Within SevenNet-l3i5 (machine-learned potential), HZnOF (Pnma) is found to have a volume of 9.9 Å³ per atom. Experimentally, HZnOF (Pnma) has a volume of 9.38 Å³/atom (diffraction). Within MACE-MPA-0 (machine-learned potential), InBi₂O₄Br (P4/mmm) is found to have a volume of 17.4 Å³ per atom. Cs₃O₄F (I4/mmm) was studied in HSE06 hybrid DFT, where its volume equals 24.7 Å³ per atom. AsF₄ (P1) (under 1.5 GPa) was studied in MACE-MPA-0+D3(BJ) (machine-learned potential), where its volume equals 14.3 Å³ per atom.